Task: estimate the DFT-PBEsol result for Sr2FeVO6 in P4/mmm.
Answer: average volume per atom 11.0 Å³ per atom

Task: estimate the DFT (LDA) result for tetragonal Ga3AsSb2 in I-4m2 (+1.5% isotropic strain within the (001) plane).
Answer: average volume per atom 26.2 Å³ per atom

Q: What does DFT-PBEsol give for rhombohedral RbLiTa2O6 in R32 (in the unit cell of KLiTa2O6)?
A: The average nearest-neighbour interatomic distance is 2.076 Å and the mean bond length between the Rb site and its 12 nearest neighbours is 2.783 Å.

Task: estimate the PET-OMAD-S+D3(BJ) (machine-learned potential) result for InS in P63/mmc (on the lattice of InSe).
Answer: G_VRH 12.44 GPa, E_VRH 28.74 GPa, c11 59.67 GPa, c12 15.70 GPa, c13 2.79 GPa and c33 9.88 GPa

Task: estimate the SevenNet-l3i5 (machine-learned potential) result for trigonal AgInSn in P3m1 (remark: doubtful: it relaxed to a cell whose proportions differ from the given one's by over 8%).
Answer: E_f 0.02 eV atom⁻¹

Q: What does LAK give for orthorhombic HfNbO4 in Cmmm (remark: doubtful: it includes the strain energy of another functional's geometry)?
A: The ΔE relative to P-4m2 is -78.60 meV atom⁻¹.

Task: estimate the DFT-PBEsol result for monoclinic Al4TeSeS2 in Pm.
Answer: mean bond length between the Al site and its 4 nearest neighbours 2.466 Å

Q: What does DFT-PBEsol give for cubic RbCuF3 in Pm-3m (in the unit cell of RbFeF3)?
A: The average DOS within approximately ±0.4 eV of the Fermi level is 0.367 states/eV per atom, the G_VRH is 29.76 GPa, the E_VRH is 77.18 GPa, the c11 is 92.76 GPa, the c12 is 48.52 GPa and the c44 is 36.31 GPa.

Task: estimate the DFT-r2SCAN result for rhombohedral CrPd3 in R-3m (remark: not the ground state).
Answer: average DOS within approximately ±0.2 eV of the Fermi level 0.967 states/eV per atom, mean Fermi velocity ⟨vF⟩ 3.467 10⁵ m/s, spin polarisation near the Fermi level 44.61 % and maximum local spin moment 3.110 Bohr magnetons

Task: estimate the CHGNet 0.3.0 (machine-learned potential) result for trigonal In4AlBN6 in P3m1.
Answer: average volume per atom 13.5 Å³ per atom

Task: estimate the DFT-PBE result for monoclinic Ni3Sn3Sb in Cm (+1.5% isotropic strain within the (100) plane).
Answer: calculated band gap 0.00 eV

Q: What does DFT-PBEsol give for tetragonal ordered Mg0.5Zn0.5O in I41/amd (uniaxial strain ∥ [100]: +0.5%)?
A: The average volume per atom is 9.6 Å³ per atom.

Q: What does MACE-MPA-0 (machine-learned potential) give for Ti4Al2CP in P-3m1 (remark: without LO-TO splitting)?
A: The highest optical phonon frequency at Γ is 509 cm-1.

Q: What does PET-OMAD-S (machine-learned potential) give for Ag2Se in Fm-3m?
A: The average volume per atom is 20.7 Å³ per atom.
In the lab, Ag2Se (P212121) shows a volume of 19.80 Å³/atom (diffraction).

Q: What does PBE+D3(BJ) give for tetragonal PbSnO2 in P4mm (uniaxial strain ∥ [001]: -1%)?
A: The a is 3.924 Å, the unit-cell edge length c is 4.810 Å, the volumetric mass density is 8.027 g/cm³, the average nearest-neighbour interatomic distance is 2.256 Å, the minimum first-shell coordination distance d_min of Sn is 2.220 Å and the maximum first-shell bond length around tin is 2.220 Å.

Q: What does PET-OMat-S (machine-learned potential) give for rhombohedral TlInV2O6 in R3?
A: The average volume per atom is 25.4 Å³ per atom.